Computed values

Within evGW@r2SCAN, SrLi2SiSSe3 in Cm is found to have a calculated E_g (direct) of 4.104 eV. BaMg2O3 in Immm (at 4 GPa) was studied in HSE06, where its calculated E_g (direct) equals 5.069 eV. Within HSE06+D3(BJ), Mg₂In₂Se₃Te₂ in P-3m1 is found to have a calculated E_g (direct) of 2.039 eV and a harmonic mean of the directional hole effective masses of 0.333 m0. Within HSE06+D3, CaN₂Cl₂ in C2/m is found to have a calculated E_g (direct) of 7.392 eV. Within HSE06, HfSnSi2O8 in I-4m2 is found to have a calculated E_g (direct) of 4.849 eV. hexagonal lithium peroxide (uniaxial [11-20] strain of -1.5%) was studied in TASK, where its calculated E_g (direct) equals 3.289 eV. Measurements on unstrained LiO (P63/mmc) find an optical gap of 3.0 eV (powder, 295 K, UV/Vis diffuse reflectance). ordered Cd₀.₂₅Hg₀.₂₅Zn₀.₅Se in R3m was studied in HSE06, where its calculated E_g (direct) equals 1.008 eV. Within mBJ, BaSrZnWO₆ in F-43m is found to have a calculated E_g (direct) of 4.352 eV. As measured, BaSrZnWO6 (Fm-3m) has a band gap of 3.5 eV (powder, 295 K, diffuse reflectance). Within HSE06, LiLa2CuO2S2 in P-4m2 (+0.8% biaxial strain in the (100) plane) is found to have a calculated E_g (direct) of 3.311 eV. ordered Cd₀.₅Hg₀.₅S in P-4m2 was studied in HSE06, where its calculated E_g (direct) equals 1.143 eV. K3Ta2BiO9 in P-3m1 (+2.25% biaxial strain in the (0001) plane, other dimensions held) was studied in HSE06, where its calculated E_g (direct) equals 2.870 eV and its average in-plane stress (tensile positive) equals 8.685 GPa. Within PBEsol, Mg3HgS4 in P-43m (at 3 GPa) is found to have a calculated E_g (direct) of 2.058 eV. Within HSE06, BeZnS₂ in P-4m2 is found to have a calculated E_g (direct) of 4.212 eV. Within mTASK, ZnHgS2 in Pmn21 (+0.75% biaxial strain in the (001) plane) is found to have a calculated E_g (direct) of 1.786 eV. Within rev-vdW-DF2, KLa2NbO6 in C2/m (+2% biaxial strain in the (001) plane, other dimensions held) is found to have a calculated E_g (direct) of 3.767 eV. ordered Mg₀.₅Zn₀.₂₅Cd₀.₂₅Te in Pm (biaxially strained by -1.2% in the (001) plane) was studied in PBEsol, where its calculated E_g (direct) equals 1.484 eV. ordered Cd₀.₂₅Zn₀.₇₅Te in P-43m (same cell size and shape as PbZn₃Te₄) was studied in PBEsol, where its calculated E_g (direct) equals 0.664 eV. BeZnSnSiP₄ in I-4 (same cell size and shape as BeCdSnSiP₄) was studied in HSE06, where its calculated E_g (direct) equals 2.137 eV. Ba₂SrSO₆ in Fm-3m was studied in HSE06, where its calculated E_g (direct) equals 5.409 eV. OsRuFe₂P₈ in C2/m was studied in r2SCAN0, where its calculated E_g (direct) equals 2.409 eV. CsIn₄I₅ in I4/m was studied in SG4, where its calculated E_g (direct) equals 1.876 eV. ScInSe₂ in P6₃/mmc (biaxially strained by -2% in the (0001) plane) was studied in evGW@r2SCAN, where its calculated E_g (direct) equals 2.539 eV. Within GW (G0W0@HSE06), ordered Mg₀.₅Zn₀.₅Se in P-4m2 (sheared by +1.5% between the [100] and [001] axes) is found to have a calculated E_g (direct) of 3.548 eV. Within HSEsol, Al₂B₃N₅ in I-4m2 (biaxially strained by +2% in the (100) plane) is found to have a calculated E_g (direct) of 4.396 eV.